| Formula | Space group | Case | Functional | Result | measured |
|---|---|---|---|---|---|
| ZnIn2S4 | P63mc | - | HSE06 | calculated Eg (direct) 1.08 eV | band gap = 2.46 eV (powder, diffuse reflectance) |
| CdAu2SiSe2S2 | C2 | - | G0W0 from r2SCAN | calculated G0W0 band gap 2.93 eV | - |
| Zr2GeAsTe2 | P-4m2 | (001) face | r2SCAN+rVV10 | vacuum work function 4.60 eV | - |
| SrErF5 | C2/c | - | r2SCAN+rVV10 | volume 13.1 Å3/atom | - |
| LiAg23(PO4)8 | I-4 | - | r2SCANh | formation enthalpy -1.30 eV per atom | - |
| ordered Mg0.5Zn0.5SiAs2 | I-4 | - | HSE06 | calculated Eg (direct) 1.81 eV; calculated band gap including spin-orbit coupling 1.75 eV; crystal density 4.10 g/cm^3; energy relative to competing phases 12 meV/atom | - |
| Ti3Ru4Si | R-3m | (11-26) surface | r²SCAN | surface energy per unit area 3.06 J/m2 | - |
| Mn3O5(OH) | Cm | - | r²SCAN | crystal density 4.75 g/cm^3; energy relative to competing phases 12 meV/atom; E_coh per atom 4.78 eV per atom | - |
| Mg2Ir5AlB2 | P4/mbm | (110) face | RPBE | RPBE-calculated adsorption energy E_ads for CO -1.808 eV | - |
| NaMnCl4 | C2/c | - | r2SCAN+rVV10 | total magnetic moment per atom 0.00 Bohr magnetons per atom | - |
| YIn3N4 | Cm | - | HSE06 | calculated Eg (direct) 1.38 eV; calculated band gap including spin-orbit coupling 1.31 eV | - |
| Ca6Sn2O | Fm-3m | - | r2SCAN+rVV10 | crystal density 3.50 g/cm^3; energy relative to competing phases 27 meV/atom; E_coh per atom 3.82 eV per atom | - |